Calculated properties

At the HSE06@PBE level, RbYHf2O6 in P4/mmm shows a calculated band-gap energy of 4.83 eV. At the DFT-PBEsol level, Nb6WC2N5 in P3m1 (+1.5% equibiaxial strain in (0001)) shows a calculated band-gap energy of 0.00 eV. At the DFT (LDA) level, NaSb in P4/mmm shows a calculated band-gap energy of 0.00 eV. As measured, NaSb (monoclinic, P21/c) has a band gap of 0.8 eV (approximate). At the B3LYP level, Pb3STe2 in I4/mmm shows a calculated band-gap energy of 1.18 eV. At the r²SCAN+rVV10 level, BaBiO2Cl in Cmcm (lattice fixed to that of PbBiO2Cl) shows a calculated band-gap energy of 3.82 eV. In experiments on unstrained BaBiO2Cl (Cmcm), the band gap is 3.71 eV (powder, UV-vis diffuse reflectance). According to PBEsol+SOC, ordered W0.5Mo0.5 in Cmmm has a calculated band-gap energy of 0.00 eV. According to r²SCAN+rVV10, ThAl2 in P6/mmm (-1.2% uniaxial strain along [0001]) has a calculated band-gap energy of 0.00 eV. At the DFT-HSE06 level, HfO2 in P42/nmc shows a calculated band-gap energy of 6.32 eV. Measurements on HfO2 (monoclinic, P21/c) find a band gap of 5.7 eV.